DFT results

tetragonal Ga1 Ge1 Mn1 (P4/nmm) (+2.25% shear strain between [110] and [001]) was studied in LDA, where its magnetic moment per atom equals 0.67 Bohr magnetons per atom. Experiment gives unstrained Ga1 Ge1 Mn1 (Cu2Sb type, P4/nmm) a saturation moment per atom of 0.553 μB.
Within r²SCAN+SOC, VPt2Se4Te2 (C2/m) is found to have a magnetic moment per atom of 0.20 Bohr magnetons per atom.
rhombohedral Co1 O3 Ta1 (R-3) was studied in BLYP, where its magnetic moment per atom equals 0.40 Bohr magnetons per atom.
cubic Mn1 O4 V2 (Fd-3m) (on the lattice of ZnV2O4) was studied in WC, where its magnetic moment per atom equals 1.22 Bohr magnetons per atom. As measured, unstrained Mn1 O4 V2 (spinel, Fd-3m) has a saturation moment per atom of 0.293 μB.
cubic Mn1 Rh1 (Pm-3m) (on the lattice of RhGa) was studied in AM05, where its magnetic moment per atom equals 2.02 Bohr magnetons per atom.
orthorhombic Ag4 Pd1 Rh1 (Pmmm) was studied in optB86b-vdW, where its magnetic moment per atom equals 0.09 Bohr magnetons per atom.
tetragonal Ba2 Cu1 Mo1 N1 (P4/mmm) was studied in PBEsol+SOC, where its magnetic moment per atom equals 0.29 Bohr magnetons per atom.
monoclinic Al1 F6 Ni1 (C2/m) was studied in rVV10, where its magnetic moment per atom equals 0.12 Bohr magnetons per atom.
Within HSE06+D3(BJ), hexagonal Mo1 S2 Se2 V1 (P-6m2) is found to have a magnetic moment per atom of 0.17 Bohr magnetons per atom.
Within PBEsol, L10 IrMn (+2.25% uniaxial strain along [001]) is found to have a magnetic moment per atom of 0.00 Bohr magnetons per atom.
Within PBEsol, tetragonal Co1 Cu1 Ni1 (P4mm) is found to have a magnetic moment per atom of 0.71 Bohr magnetons per atom.
Within PBEsol, CaNi4O8 (R-3m) (-1.5% uniaxial strain along [0001], other dimensions held) is found to have a magnetic moment per atom of 0.14 Bohr magnetons per atom.
cubic Au3 V1 (Pm-3m) was studied in MS1, where its magnetic moment per atom equals 0.75 Bohr magnetons per atom.
Within PBEsol, monoclinic Cd3 Co1 Ni2 Pt6 (C2/m) is found to have a magnetic moment per atom of 0.35 Bohr magnetons per atom.
rhombohedral Re2 S1 Se1 Te2 (R3m) was studied in rVV10, where its magnetic moment per atom equals 0.22 Bohr magnetons per atom.
Within HISS, orthorhombic Ca2 O3 V1 (Immm) is found to have a magnetic moment per atom of 0.00 Bohr magnetons per atom.
rhombohedral Cr1 F6 Zn1 (R-3) (+1.2% uniaxial strain along [0001]) was studied in PBEsol, where its magnetic moment per atom equals 0.25 Bohr magnetons per atom.
cubic Ga4 Mn1 (Im-3m) (at 4 GPa) was studied in LDA, where its magnetic moment per atom equals 0.00 Bohr magnetons per atom.
Within PBEsol+SOC, orthorhombic Ca2 Co1 O3 (Immm) is found to have a magnetic moment per atom of 0.23 Bohr magnetons per atom.
BaAg2VS4 (I222) was studied in HSE06, where its magnetic moment per atom equals 0.12 Bohr magnetons per atom.
trigonal Hf2 S1 Se5 V1 (P3m1) (on the lattice of Hf2SnSSe5) was studied in r²SCAN+rVV10, where its magnetic moment per atom equals 0.11 Bohr magnetons per atom.
Within r²SCAN+rVV10+SOC, TiReSSe3 (P3m1) is found to have a magnetic moment per atom of 0.16 Bohr magnetons per atom.
Within rev-vdW-DF2, monoclinic Au1 C1 Fe1 Mn1 (P2/m) is found to have a magnetic moment per atom of 1.06 Bohr magnetons per atom.
L12 Fe3Ga (Pm-3m) (-2% biaxial strain in the (001) plane) was studied in HSE03, where its magnetic moment per atom equals 2.11 Bohr magnetons per atom.
L21 MnPd2Ge was studied in optPBE-vdW, where its magnetic moment per atom equals 1.04 Bohr magnetons per atom. As measured, it has a saturation moment per atom of 0.8 μB (L2_1, additional phase present).
rhombohedral Ca1 F6 Mn1 (R-3) (+1% biaxial strain in the (0001) plane) was studied in WC, where its magnetic moment per atom equals 0.38 Bohr magnetons per atom.
tetragonal Fe1 Mg1 O2 (I4_1/amd) was studied in r²SCAN+SOC, where its magnetic moment per atom equals 1.00 Bohr magnetons per atom.
Within TM, Co2FeGa (P4/mmm) is found to have a magnetic moment per atom of 1.24 Bohr magnetons per atom. As measured, Co2FeGa (Fm-3m) has a saturation moment per atom of 1.292 μB.
Within B3LYP, α-AuO2F6 (at 1 GPa) is found to have a magnetic moment per atom of 0.11 Bohr magnetons per atom.
Mn4Al3Ge (P4/mmm) was studied in PBEsol, where its magnetic moment per atom equals 0.78 Bohr magnetons per atom.
Within PBEsol, tetragonal F2 Mn2 O1 Se2 Sr2 (I4/mmm) (at 12 GPa) is found to have a magnetic moment per atom of 0.60 Bohr magnetons per atom.
Within r²SCAN+SOC, trigonal Li1 Ni9 Pd2 (P-3m1) is found to have a magnetic moment per atom of 0.55 Bohr magnetons per atom.